Calculated properties

At the hybrid DFT (HSE06) level, In₃PAs₂ (P3m1, #156) shows a calculated band gap of 0.6 eV. Measurements on In3PAs2 (alloy, F-43m) find a band gap of 0.7 eV (0 K, transmission edge and photoluminescence). According to hybrid DFT (HSE06), aluminum orthotantalate (AlTaO₄) (P2/c, #13) (constrained to the AlVO₄ lattice) has a calculated band gap of 5.3 eV. According to rMS-RPBEl, Ru2AlSi2 (P-3m1) has a calculated band gap of 0.0 eV. At the optB86b-vdW level, tetragonal platinous sulfide (-0.8% (110) biaxial strain) shows a calculated band gap of 0.4 eV. In the lab, PtS (tetragonal, B17, P42/mmc) shows a band gap of 0.64 eV (polycrystal, thermal gap, p-type). At the HISS level, NbWAlCu (Pmm2, #25) shows a calculated band gap of 0.0 eV. According to hybrid DFT (HSE06), Cu₂AlGaO₄ (P-6m2, #187) (superlattice period 2 + 2) has a calculated band gap of 2.8 eV. Experimentally, CuAl0.5Ga0.5O2 (alloy, R-3m) has a band gap of 2.84 eV (optical absorption). According to hybrid DFT (HSE06), Th₂As₂Se (P-3m1, #164) has a calculated band gap of 0.6 eV. According to hybrid DFT (HSE06), La2Hf2O7 (C2/m) has a calculated band gap of 5.6 eV. Experimentally, La2Hf2O7 (amorphous) has an optical gap of 5.45 eV (film, indirect, annealed at 900 C, transmittance Tauc plot).